{"compound": "MgFeF6", "space_group": "C2", "method": "r2SCAN+U", "volumetric strain ΔV/V_0 due to filling with Li [%]": 2.9, "mean lithium intercalation potential [V]": 6.67, "mean binding energy of lithium in the interstices [eV atom⁻¹]": 6.67, "number of Li atoms inserted per formula unit": 1, "E_hull of the Li-filled phase (that phase excluded from the hull) [meV atom⁻¹]": 13}
{"compound": "LiIn2AsSe2", "space_group": "I-4m2", "method": "HSE06", "computed lowest direct bandgap [eV]": 1.46}
{"compound": "CsYCdSe3", "space_group": "R3m", "method": "r2SCAN", "mean atomic volume [A^3/atom]": 31.4, "expt.": "CsYCdSe3 (Cmcm): volume = 30.91 Å³/atom (153 K, diffraction)"}
{"compound": "NaMn2CrO6", "space_group": "C2/c", "method": "r2SCAN+U", "mass per unit volume [g cm⁻³]": 3.82, "formation energy with respect to competing phases [meV atom⁻¹]": -23}
{"compound": "hafnium fluoride", "space_group": "I4/mmm", "method": "PBE", "mass per unit volume [g cm⁻³]": 5.83, "cohesive energy [eV atom⁻¹]": 5.85, "expt.": "HfF4 (C2/c): density = 7.1 g/cm³, cohesive energy = 5.97 eV per atom (heats of formation)"}
{"compound": "NiRu2Be3", "space_group": "P63/mmc", "method": "r2SCAN", "ΔE_f [eV atom⁻¹]": -0.32}
{"compound": "chalcopyrite CuBS2", "system": "share: 30", "method": "HSE06 with 30% exact exchange", "band gap calculated using HSE06 with 30% Hartree–Fock exchange [eV]": 2.96, "expt.": "band gap = 3.61 eV (powder, UV-Vis diffuse reflectance)"}
{"compound": "vacancy-ordered double perovskite cesium hexaiodostannate(IV)", "method": "r2SCAN", "r2SCAN-calculated ε_inf": 4.65}
{"compound": "titanium monochloride", "space_group": "P-3m1", "method": "vdW-DF-cx", "mean atomic volume [A^3/atom]": 18.4}
{"compound": "Cs3Mn2O8", "space_group": "R-3m", "method": "r2SCAN", "modulus of volume elasticity [GPa]": 25, "G [GPa]": 10, "E [GPa]": 25}
{"compound": "sodium trifluoroberyllate", "space_group": "Pbcm", "method": "r2SCAN+rVV10", "mass per unit volume [g cm⁻³]": 2.90, "formation energy with respect to competing phases [meV atom⁻¹]": 17, "cohesive energy [eV atom⁻¹]": 4.87}
{"compound": "Li2FeVO4", "space_group": "Cm", "method": "r2SCAN", "mass per unit volume [g cm⁻³]": 4.42, "cohesive energy [eV atom⁻¹]": 5.21}
{"compound": "Sr3Fe2O5Cl2", "space_group": "I4/mmm", "method": "r2SCAN", "net magnetization [μ_B/atom]": 0.00}
{"compound": "BaAg2SnSe4", "space_group": "I222", "method": "HSEsol", "computed lowest direct bandgap [eV]": 1.12, "mass per unit volume [g cm⁻³]": 5.95, "formation energy with respect to competing phases [meV atom⁻¹]": -33, "expt.": "density = 5.88 g/cm³ (orthorhombic, calculated from X-ray cell)"}
{"compound": "CrV4O6", "space_group": "P1", "method": "r2SCAN+U", "formation energy with respect to competing phases [meV atom⁻¹]": 38}
{"compound": "BeAlB2", "space_group": "P6mm", "method": "r2SCAN", "mean atomic volume [A^3/atom]": 9.9}
{"compound": "Sr3Rh2O5Cl2", "space_group": "I4/mmm", "method": "r2SCAN", "G [GPa]": 31, "E [GPa]": 82}
{"compound": "AcNiSn2", "space_group": "Cmcm", "method": "r2SCAN", "G [GPa]": 39.6, "E [GPa]": 101}
{"compound": "BaCa3Cu", "space_group": "Cmcm", "method": "r2SCAN", "mean atomic volume [A^3/atom]": 39.7}
{"compound": "RbSiF5", "space_group": "Pna21", "method": "PBE0", "ΔE_f [eV atom⁻¹]": -3.29}
{"compound": "CdCo2F6", "space_group": "Immm", "method": "r2SCAN+rVV10", "G [GPa]": 39, "E [GPa]": 108}
{"compound": "NbMoO5", "space_group": "P-1", "method": "r2SCAN", "mean atomic volume [A^3/atom]": 13.5}
{"compound": "SrCaTiO4", "space_group": "P4/nmm", "method": "r2SCAN", "net magnetization [μ_B/atom]": 0.00}
{"compound": "CeMgCo4", "space_group": "F-43m", "method": "PBE", "largest atom-resolved magnetic moment [μ_B]": 1.20, "saturation magnetisation μ_0M_s [T]": 0.51, "magnitude of the spin polarization at the Fermi level [%]": 76}
{"compound": "Be2SiC2", "space_group": "P63mc", "method": "PBE", "ΔE_f [eV atom⁻¹]": -0.10}
{"compound": "tapiolite-(Mn) (manganese(II) tantalate)", "method": "r2SCAN", "ΔE_f [eV atom⁻¹]": -2.89}
{"compound": "dilithium carbonate", "space_group": "Cc", "method": "r2SCAN0", "computed bandgap [eV]": 8.68, "expt.": "Li2CO3 (C2/c): optical gap = 7.5 eV (roughly, between 7.1 and 7.6 eV by the onset's assumed shape, at 295 K, by reflection electron energy loss spectroscopy)"}
{"compound": "LiRaF3", "space_group": "Pm-3m", "method": "r2SCAN0", "mean atomic volume [A^3/atom]": 13.3}
{"compound": "RbNaPtC2", "space_group": "P21/m", "method": "r2SCAN+rVV10", "bulk modulus B [GPa]": 46}
{"compound": "CaSmNiFeO6", "space_group": "Pc", "method": "r2SCAN+U", "mass per unit volume [g cm⁻³]": 6.13, "formation energy with respect to competing phases [meV atom⁻¹]": -2}
{"compound": "dibismuth tetroxide", "space_group": "C2/c", "method": "r2SCAN+D4", "net magnetization [μ_B/atom]": 0.00}
{"compound": "CuVF6", "space_group": "P21/c", "method": "r2SCAN+U", "largest atom-resolved magnetic moment [μ_B]": 0.85, "saturation magnetisation μ_0M_s [T]": 0.00, "ferromagnetic stabilization energy relative to the lowest competing magnetic order [meV per magnetic atom]": -43}